{"compound": "MoRh2Zn", "space_group": "P4/mmm, No. 123", "method": "PBEsol", "calculated band-gap energy [eV]": 0.00}
{"compound": "BiSb3Te6", "space_group": "Imm2", "system": "(100) surface, 6.5 Å film", "method": "HSE06", "calculated band-gap energy [eV]": 0.00, "experimental value": "bulk BiSb3Te6 (alloy, R-3m): band gap = 0.17 eV (FTIR absorption edge)"}
{"compound": "Ga2Al3P5", "space_group": "Cm, No. 8", "method": "MN15-L", "calculated band-gap energy [eV]": 1.92}
{"compound": "Fe7Si", "space_group": "I4/mmm, No. 139", "system": "(100) slab, d_slab = 3.9 Å", "method": "HSE06", "calculated band-gap energy [eV]": 0.00}
{"compound": "RbLiCdS2", "space_group": "C2/m, No. 12", "system": "(010) slab, d_slab = 8.4 Å", "method": "HISS", "calculated band-gap energy [eV]": 3.23}
{"compound": "Sc2HfB6", "space_group": "P6/mmm, No. 191", "system": "(10-10) slab, d_slab = 4.7 Å", "method": "PBEsol", "calculated band-gap energy [eV]": 0.00}
{"compound": "Au5Ag2", "space_group": "C2/c, No. 15", "system": "(001) slab, d_slab = 14.9 Å", "method": "HSE06", "calculated band-gap energy [eV]": 0.00}
{"compound": "Sr2FeO3", "space_group": "Immm, No. 71", "system": "(010) slab, d_slab = 7.6 Å", "method": "r2SCAN", "calculated band-gap energy [eV]": 0.51}
{"compound": "InAlN2", "space_group": "Pna21, No. 33", "system": "(010) slab, d_slab = 13.3 Å", "method": "HSE06", "calculated band-gap energy [eV]": 2.51, "experimental value": "Al0.5In0.5N (alloy, wurtzite, P63mc): optical gap = 2.56 eV (film, sputtered on sapphire, degenerate n-type 10^20-10^21 cm-3, Burstein-Moss shifted)"}
{"compound": "Cs2PoCl2Br4", "space_group": "I4/mmm", "system": "(101) surface, 6.3 Å film", "method": "HISS+SOC", "calculated band-gap energy [eV]": 2.92}
{"compound": "K2NiF4", "space_group": "I4/mmm", "system": "(001) surface, 13.0 Å film", "method": "HSE06", "remark": "not the ground state", "calculated band-gap energy [eV]": 5.38}
{"compound": "Cd5OS4", "space_group": "I-4m2, No. 119", "system": "(100) slab, d_slab = 8.1 Å", "method": "PBEsol", "remark": "doubtful: the cells may differ in a second way, such as a distortion that only some of them made, so their differences needn't come from the stated change", "calculated band-gap energy [eV]": 1.19}
{"compound": "NbRhNi", "space_group": "Amm2", "system": "(010) surface, 5.4 Å film", "method": "HSE06", "calculated band-gap energy [eV]": 0.00}
{"compound": "CdZn4SSe4", "space_group": "I-4m2, No. 119", "system": "(100) slab, d_slab = 6.0 Å", "method": "r2SCAN", "calculated band-gap energy [eV]": 2.08}
{"compound": "HgTlCl", "system": "(100) film, ca. 9 Å thick, in the ordered crystal's own setting, outermost Cl sites occupied by Br", "method": "HISS", "calculated band-gap energy [eV]": 1.41}
{"compound": "Cd6S2Se3Te", "space_group": "P31m", "method": "HSE12s", "calculated band-gap energy [eV]": 1.81}